DFT results

compound & space group & experimental value & method & shear modulus G [GPa] & Young's modulus E [GPa] \\
\hline
omega-Zr & P6/mmm & shear modulus 45.1 GPa (ultrasonic interferometry at 6.9-10.9 GPa), Young's modulus 118.3 GPa (ultrasonic velocities) & r2SCAN & 49 & 127 \\
Cu$_4$GeLi & F$\bar{4}$3m & - & PBEsol & 28 & 78 \\
Hf$_5$N$_8$RbSc$_2$ & P6$_3$/mmc & - & r2SCAN & 123 & 305 \\
Ba$_2$K$_2$O$_3$ & R$\bar{3}$m & - & r2SCAN+rVV10 & 24 & 62 \\